When BiInS2Te in Imm2 (at 2 GPa) is calculated with LDA (remark: doubtful), the electron effective mass m* is 0.82 m0.

When tetragonal BiCuSeO in P4/nmm (+1.6% uniaxial strain along [100]) is calculated with TPSS, the calculated smallest direct gap is 0.220 eV.

When monoclinic HfW3Mo2N6 in C2/m (-2.4% biaxial strain in the (001) plane) is calculated with SevenNet-0 (machine-learned potential), the volume is 10 Å3/atom.

We ran r²SCAN on alpha-sodium disulfide in P-62m (remark: doubtful: it includes the strain energy of another functional's geometry) and found that its formation energy is -1.0 eV per atom. As measured, NaS (P-62m) has a formation enthalpy of -94.9 kcal/mol for Na2S2, or -1.03 eV/atom (298 K).

We ran LAK on rhombohedral SnSi4CGe4 in R3m (at 9 GPa) and found that its density of states within about 0.2 eV of the Fermi energy is 0.058 states/eV per atom.

When tetragonal NaCsSe in P4/nmm is calculated with GGA-PBEsol, the hole effective mass (harmonic mean over directions) is 1.373 m0.

We ran GGA-PBEsol on tetragonal TaNiAl2 in I4/mmm and found that its formation energy is -0.1 eV per atom.

We ran GGA-PBE on monoclinic lithium niobate in C2/c and found that its a-axis lattice constant is 5.626 Å, its lattice constant b is 8.845 Å, its c is 9.961 Å, its mass density is 3.967 g/cc, its average nearest-neighbour interatomic distance is 1.944 Å and its conventional unit cell angle β is 92.73 °. Experimentally, LiNbO3 (R3c) has a density of 4.64 g/cm³ (298 K).

When MgCaZnO3 in P3m1 is calculated with MACE-MPA-0 (machine-learned potential), the formation energy is -2.3 eV per atom.

When MAX-phase Ta2GaC (-1% uniaxial strain along [0001]) is calculated with GGA-PBE, the volume is 14 Å3/atom.

When cubic Cs2AgTiF6 in Fm-3m is calculated with GGA-PBEsol, the spin polarization around the Fermi energy is 99.57 % and the maximum site-projected spin moment is 0.885 μ_B.

We ran PET-OMat-S (machine-learned potential) on rhombohedral InGa3AlP5 in R3m and found that its bulk elastic modulus is 73 GPa.

We ran HSE06@PBE on HfSi2O6 in C222 (+2% uniaxial strain along [010], other dimensions held) and found that its calculated smallest direct gap is 6.777 eV.

We ran GGA-PBEsol on KNaCr2Se4 in C2/m (spins alternating (001) planes) and found that its maximum site-projected spin moment is 2.695 μ_B and its energy referenced to the state obtained from a ferromagnetic (FM) initial guess is 49.03 meV per Cr atom.

We ran GGA-PBEsol on monoclinic ZrNbO4 in P2_1/m and found that its volume is 11 Å3/atom.

When trigonal Al6N5P in P3m1 is calculated with PET-MAD-S 1.6 (machine-learned potential), the volume is 12 Å3/atom.

We ran rev-vdW-DF2 on Cs3RbLi2In2F12 in R3m (remark: doubtful: it includes the strain energy of another functional's geometry) and found that its formation energy is -2.8 eV per atom.

We ran r2SCAN+rVV10 on trigonal Cs2PtC2 in P-3m1 and found that its volume is 29 Å3/atom. As measured, it has a volume of 28.71 Å³/atom (diffraction).

We ran GGA-PBE on tetragonal Ta2CN in P4/mmm and found that its volume is 11 Å3/atom.

We ran PBE+D3(BJ) on trigonal MoSTe in P-3m1 (+1.6% biaxial strain in the (0001) plane, other dimensions held) (remark: doubtful: the gap is so narrow that the bands may be crossed or inverted) and found that its calculated smallest direct gap is 1.276 eV.

When pyrite-type palladium diarsenide is calculated with PET-OMAD-S (machine-learned potential), the volume is 18 Å3/atom. In the lab, it shows a volume of 17.87 Å³/atom (diffraction).

We ran r²SCAN on a 2D sheet of BaBi2Te4 (on the lattice of PbBi2Te4) and found that its calculated smallest direct gap is 1.717 eV.

When cubic Pr3ZnC in Pm-3m (on the lattice of Pr3CdC) is calculated with PBE+D4+U, the net magnetic moment μ is 1.4 μB/atom.

We ran HSEsol on orthorhombic barium titanate (+3% uniaxial strain along [010]) and found that its calculated band-gap energy is 4.0 eV. When unstrained BaTiO3 (tetragonal, P4mm) is measured, the band gap is 3.3 eV.